Q: What does r2SCAN+rVV10 give for PbCd2Sn2S5 [I4/mmm]?
A: The volume is 23 Å³/atom.

Q: What does PBEsol give for Mo2Co2NiSi4 [P3m1]?
A: The volume is 13 Å³/atom.

Q: What does PBE give for RhPtAl2 [P4/mmm]?
A: The volume is 14 Å³/atom.

Q: What does PET-OMat-S (machine-learned potential) give for CoNi3H4 [Pm-3m]?
A: The volume is 6 Å³/atom.

Task: estimate the PBE result for face-centered cubic palladium.
Answer: volume 15 Å³/atom
Measurements on it find a volume of 14.71 Å³/atom (diffraction).

Task: estimate the PBE result for Ca2Cd2SbAsI2 [Fmm2].
Answer: volume 42 Å³/atom

Q: What does PBE+D3(BJ) give for W3MoSe4Te3S [Pm]?
A: The volume is 21 Å³/atom.

Q: What does SevenNet-0+D3(BJ) (machine-learned potential) give for γ-tellurium dioxide [P212121]?
A: The volume is 15 Å³/atom.
Experiment gives TeO2 (P212121) a volume of 15.23 Å³/atom (diffraction).

Task: estimate the PET-OMat-S (machine-learned potential) result for Sc6GaTe2 [P-62m].
Answer: volume 23 Å³/atom

Q: What does PET-OMAD-S (machine-learned potential) give for CsRbCl2 [P-3m1]?
A: The volume is 38 Å³/atom.

Task: estimate the PBEsol result for InGaAlP3 [C2221].
Answer: volume 22 Å³/atom

Q: What does rev-vdW-DF2 give for Sn4Ge4SSe5Te2 [Pm]?
A: The volume is 26 Å³/atom.

Task: estimate the PBE result for Au2InSb [P21/m].
Answer: volume 23 Å³/atom

Task: estimate the PBEsol result for Ti2ZnSi [Pmmm].
Answer: volume 14 Å³/atom

Q: What does PET-OMat-S (machine-learned potential) give for WCrN2 [P3m1]?
A: The volume is 9 Å³/atom.

Task: estimate the PBEsol result for Zr2CN [P4/mmm].
Answer: volume 12 Å³/atom

Q: What does PBE give for ilmenite-type ZnSnO3 [R-3]?
A: The volume is 12 Å³/atom.

Q: What does SevenNet-0+D3(BJ) (machine-learned potential) give for quartz-type gallium orthoarsenate?
A: The volume is 14 Å³/atom.
In experiments on it, the volume is 13.63 Å³/atom (293 K, diffraction).

Q: What does PBE give for ordered Cd0.25Zn0.75O [Amm2]?
A: The volume is 14 Å³/atom.

Task: estimate the PBEsol result for Th4CdCu [I422].
Answer: volume 26 Å³/atom

Q: What does PBE give for ScAlSi2O7 [C2]?
A: The volume is 11 Å³/atom.

Q: What does PBEsol give for PtCu3 [C2/m]?
A: The volume is 12 Å³/atom.

Q: What does PBE give for WSBr [F-43m]?
A: The volume is 21 Å³/atom.

Q: What does SevenNet-l3i5 (machine-learned potential) give for AgCuIn6 [C2/m]?
A: The volume is 25 Å³/atom.

Task: estimate the rigid-ion Morse (force field) result for Al2O3 [Pbcn].
Answer: volume 8 Å³/atom
Experiment gives Al2O3 (R-3c) a volume of 8.49 Å³/atom (diffraction).

Task: estimate the PET-MAD-S 1.6 (machine-learned potential) result for Na8Tl2Cl7FBr2 [Pm].
Answer: volume 24 Å³/atom

Q: What does PBE+D3(BJ) give for TaW2ZrSe6S2 [Pm]?
A: The volume is 21 Å³/atom.

Q: What does PET-MAD-S 1.6 (machine-learned potential) give for CuAl2SiN4 [P-6m2]?
A: The volume is 10 Å³/atom.

Q: What does PBEsol give for Co2AlO4 [Fd-3m]?
A: The volume is 10 Å³/atom.

Q: What does WC give for In5GaPSb5 [Cm]?
A: The volume is 32 Å³/atom.

Task: estimate the MACE-MPA-0 (machine-learned potential) result for ordered Ba0.75Sr0.25O [Pm-3m].
Answer: volume 21 Å³/atom

Q: What does PBE give for Sn2SiGeO8 [Immm]?
A: The volume is 11 Å³/atom.